Simulation summary

Within LAK, wurtzite InSb is found to have a mean atomic volume of 37.6 Å³ per atom. Measurements on InSb (F-43m) find a volume of 34.12 Å³/atom (diffraction). Within PBEsol, cubic Laves phase ScAl2 is found to have a mean atomic volume of 17.8 Å³ per atom. Within PBE, SrFe2HfO6 [R3] (+3% biaxial strain in the (0001) plane) is found to have a mean atomic volume of 12.5 Å³ per atom. Within MACE-MPA-0+D3(BJ) (machine-learned potential), PbBi2TiO6 [R3, No. 146] (-1% equibiaxial strain in (0001)) is found to have a mean atomic volume of 15.1 Å³ per atom. ordered Ga0.5Al0.5P [P-4m2, No. 115] (+0.5% equibiaxial strain in (001)) was studied in PBE, where its mean atomic volume equals 21.0 Å³ per atom. Within BLYP, wurtzite HgTe is found to have a mean atomic volume of 39.3 Å³ per atom. When HgTe (F-43m) is measured, the volume is 33.85 Å³/atom (diffraction). Hf2Ti2NbN5 [R3m] (-0.5% biaxial strain in the (0001) plane) was studied in PBE, where its mean atomic volume equals 10.6 Å³ per atom. Li2Ag2SeTe [P4mm] was studied in PBE+D3, where its mean atomic volume equals 20.0 Å³ per atom. Cu3Au-type Au3Pd was studied in r2SCAN, where its mean atomic volume equals 17.1 Å³ per atom. TiSi2O6 [C2, No. 5] was studied in RPBE, where its mean atomic volume equals 15.0 Å³ per atom. Within SevenNet-0 (machine-learned potential), NaLaTi2O6 [P4/mmm, No. 123] (-1.2% [010] uniaxial strain) is found to have a mean atomic volume of 11.9 Å³ per atom. Within PET-OMAD-S (machine-learned potential), SnGe [I-4m2] (+3.6% uniaxial strain along [110]) is found to have a mean atomic volume of 22.9 Å³ per atom.